DFT results

Compound	Symmetry	System	measured	Method	Remark	Result
trigonal Hg₂Ta₃Se₆	P3̄m1	-	-	r²SCAN+rVV10	-	ΔEf -0.76 eV atom⁻¹
B20 MnSi	P213	-	volume = 11.82 Å³/atom (diffraction)	r²SCAN, at 300 K with vibrations	-	vibrationally corrected r²SCAN volume at 300 K 11.96 Å³ per atom
orthorhombic LuPd₂Cu₂	Cmmm	spin-orbit: if heavy	-	Ziman's formula (on r²SCAN's electron-phonon coupling, with PBEsol's spin-orbit correction)	-	relative increase in electron-phonon resistivity with temperature at 300 K in r²SCAN (spin-orbit correction included, if any) 0.350 % per K
orthorhombic BiVTeO₆	P2₁2₁2	-	-	DFT (r2SCAN)	-	cell volume per atom 16.0 Å³ per atom
tetragonal RbBa₂HfO₄F	I4/mcm	(112) face	-	DFT (r2SCAN)	-	specific surface energy 0.65 J/m2
triclinic Ag₄CuI₅	P1̄	-	-	r²SCAN+rVV10	-	K0 19 GPa
monoclinic AlS (aluminum monosulfide)	P2/m	-	-	DFT (r2SCAN)	-	rigidity modulus 13 GPa; E-modulus 35 GPa
CsRbInSb2	Pnma	-	-	hybrid DFT (HSE06)	-	theoretical minimum vertical gap between the valence and conduction bands 1.28 eV
orthorhombic GeWO₄	Cmmm	double counting: following, kelvin: 600	-	r²SCAN+DMFT at 600 K	-	magnetic-ion PDOS normalized to the total DOS at the poorer DMFT gap edge (0 when the gap is absent or determined by a wide band) 0.00 %
cubic Zn₄Be₃Si₃O₁₃	P4̄3n	temperature: 300	-	DFT (r2SCAN)	-	c-axis phonon thermal conductivity κph at T = 300 K (Boltzmann transport equation, r²SCAN meta-GGA) 18.71 W m⁻¹ K⁻¹; κ_lat/α_linear (r2SCAN, 300 K) 4.89 MW/m
orthorhombic ScGa₂	Cmcm	(130) face	-	r²SCAN+rVV10	-	work function 4.33 eV
hexagonal Cu₃Ta₇O₁₉	P6₃	-	-	r²SCAN+U	-	volumetric mass density 8.60 g/cm3; E_compound − E_competing phases 9 meV/atom
Cs4Te3S3	P1	(001) surface	-	r²SCAN+rVV10	-	specific surface energy 0.26 J/m2
orthorhombic CoIrSb₆	Pmmn	-	-	DFT (r2SCAN)	-	rigidity modulus 66 GPa; E-modulus 162 GPa
orthorhombic KPbAs	Pnma	(001) face	-	r²SCAN+rVV10	-	IP 2.82 eV
orthorhombic GeOsS	Pmn2₁	-	-	hybrid DFT (HSE06)	-	HSE06 conduction-band complexity factor 1.3; effective mass m* of electrons along the axis of smallest mass from the HSE06 hybrid functional 0.38 m_0; effective mass m* of electrons along the axis of largest mass from the HSE06 hybrid functional 1.32 m_0; smallest HSE06 direct gap between the first and second conduction bands near the band edge 0.53 eV; assured HSE06 conduction-band complexity factor 1.3; assured m*_DOS,e (HSE06) 0.82 m_0
hexagonal MoS₂ (molybdenum disulphide)	P6₃/mmc	-	-	HSE06+D3	with a line 76% as strong at 409 cm⁻¹	wavenumber of the most intense Raman band calculated with HSE06 441 cm-1
ZnGaPS	P3m1	-	-	hybrid DFT (HSE06)	-	HSE06 minimum same-k energy spacing from the lowest conduction band to the next near the conduction band minimum (up to 5 eV) 0.31 eV
B8 aluminum arsenide	-	-	-	DFT (r2SCAN)	-	r2SCAN resistivity of a square wire of width 8 nm at 300 K, including any spin-orbit correction 52.7 μΩ·cm; r2SCAN Drude scattering time τ of electrons at 300 K, including any SOC correction 9.6 fs; ρph(77 K) from Ziman's formula (r2SCAN, with any SOC correction) 6.31 μΩ·cm; plasma frequency (r2SCAN, with any SOC correction) 3.63 eV; relative increase in electron-phonon resistivity with temperature at 300 K in r²SCAN (spin-orbit correction included, if any) 0.362 % per K; resistivity along the most resistive direction divided by that along the least resistive (r²SCAN, any spin-orbit correction included) 1.57
tetragonal AgGaSiS₄	I4̄	-	-	DFT (r2SCAN)	-	rigidity modulus 20 GPa; E-modulus 52 GPa
AcTiO3	Pnma	-	-	DFT (r2SCAN)	-	cell volume per atom 12.9 Å³ per atom
tetragonal Ti₄MoN₄	I4/m	-	-	DFT (r2SCAN)	-	total magnetic moment per atom 0.00 Bohr magnetons per atom
rhombohedral PuWO₆	R3̄	-	-	r²SCAN+U	-	volumetric mass density 7.53 g/cm3; E_compound − E_competing phases 145 meV/atom
monoclinic Si₂TeS₃	C2	-	-	r²SCAN+rVV10	-	total magnetic moment per atom 0.00 Bohr magnetons per atom
orthorhombic CuTe₂ (copper ditelluride)	Imm2	(112) face	-	DFT (PBEsol)	-	specific surface energy 0.15 J/m2
cubic In₃GeO₆	Ia3̄	-	-	DFT (r2SCAN)	-	ΔEf -1.65 eV atom⁻¹
orthorhombic Cs₇Rb₂AuO	Cmcm	compare: mixture	-	BEEF-vdW	-	E_f (BEEF-vdW) -0.353 eV atom⁻¹; standard deviation σ_BEEF of the formation energy E_f 0.117 eV atom⁻¹; ensemble uncertainty of the reaction energy for formation from the competing phases 11 meV/atom; share of ensemble functionals that energetically favor it over the mixture of competing phases 0.00 %
orthorhombic Th₂ScH₆	Immm	spin-orbit: if heavy	-	the Boltzmann equation for a metal (on r²SCAN's electron-phonon coupling, with PBEsol's spin-orbit correction)	-	intrinsic (phonon-limited) resistivity ρ at 300 K 14.58 μΩ·cm; ρph(300 K) along the best-conducting direction (r2SCAN, SOC-corrected where applicable) 13.13 μΩ·cm; resistivity along the most resistive direction divided by that along the least resistive (r²SCAN, any spin-orbit correction included) 1.24; electron mean free path λ at 300 K (r2SCAN, with any SOC correction) 17.2 nm; r2SCAN Drude scattering time τ of electrons at 300 K, including any SOC correction 30.9 fs; r2SCAN resistivity of a square wire of width 8 nm at 300 K, including any spin-orbit correction 32.8 μΩ·cm
orthorhombic Ca₃SiO	Pnma	-	-	r²SCAN with the gap of HSE06, with independent particles	-	thin-film extinction coefficient (k) at λ = 193 nm 1.52; refractive index n of the film at 193 nm 1.23
VAl	Fd-3m	-	-	DFT (r2SCAN)	-	total magnetic moment per atom 0.00 Bohr magnetons per atom
CuMg3O4	I4/mmm	-	-	r²SCAN+U	-	rigidity modulus 108 GPa; E-modulus 267 GPa
orthorhombic ZnBe₂O₃	Cmc2₁	(110) face	-	DFT (r2SCAN)	-	specific surface energy 1.40 J/m2